{"formula": "Pb2ZrTiO6", "sg": "P4mm", "xc": "rSCAN", "remark": "doubtful: it includes the strain energy of another functional's geometry", "formation enthalpy [eV per atom]": -2.6}
{"formula": "Hf2Ag intermetallic", "sg": "#139", "xc": "GGA-PBEsol", "formation enthalpy [eV per atom]": -0.1}
{"formula": "Zr2SiN4", "sg": "#160", "xc": "SevenNet-0 (machine-learned potential)", "formation enthalpy [eV per atom]": -1.2}
{"formula": "Cd2Mg2S3Te", "sg": "#156", "xc": "DFT-LDA", "formation enthalpy [eV per atom]": -1.0}
{"formula": "SnSi7Ge8", "sg": "#8", "xc": "r²SCAN", "remark": "doubtful: it includes the strain energy of another functional's geometry", "formation enthalpy [eV per atom]": 0.0}
{"formula": "barium scandium hafnium oxide (BaSc2HfO6)", "sg": "#155", "xc": "GGA-PBE", "formation enthalpy [eV per atom]": -3.2}
{"formula": "Ti2Ga intermetallic", "sg": "#194", "measured": "formation enthalpy -117 kJ/mol, or -0.4042 eV/atom (powder, 298 K, direct synthesis calorimetry)", "xc": "GGA-PBE", "formation enthalpy [eV per atom]": -0.4}
{"formula": "CaPt5 intermetallic", "sg": "#191", "xc": "GGA-PBEsol", "formation enthalpy [eV per atom]": -0.5}